Cd2GeSe4 [I-42m]; TASK; harmonic average of the effective mass of holes over crystal directions: 0.810 m₀
VNiPd [Pmmn]; PET-OMat-S (machine-learned potential); volume: 13.0 Å^3/atom
lanthanum nickel borocarbide [I4/mmm], at the lattice parameters of UNi2B2C; r2SCAN; DOS within ~0.4 eV of E_F: 0.389 states/eV per atom
Sr6TeS4Se [C2/m], at 2 GPa; SCAN+rVV10 (remark: doubtful); CBM effective mass: 0.39 m₀
Ca4SbSe2Cl [I4/mmm]; HSE06; calculated E_g (direct): 2.049 eV; G_H: 27.81 GPa; Hill-averaged Young's modulus: 68.23 GPa; elastic stiffness coefficient c11: 98.45 GPa; elastic stiffness coefficient c12: 17.35 GPa; elastic stiffness coefficient c13: 17.34 GPa
dicobalt boride [I4/mcm], +0.5% [110] uniaxial strain; SOGGA11; net spin moment: 0.66 μB/atom; vs expt.: unstrained Co2B (I4/mcm): saturation moment per atom = 0.507 μB (printed per 3d atom)
molybdenum diarsenide [C2/m], (010)-plane biaxial strain: -2%; r2SCAN; volume: 16.6 Å^3/atom; vs expt.: unstrained MoAs2 (C2): volume = 16.77 Å³/atom (diffraction)
copper thiophosphate [P-43m]; WC+SOC (remark: doubtful: the average over energy may be far from the value at the Fermi level itself, and can even change the other way); DOS within ~0.2 eV of E_F: 0.162 states/eV per atom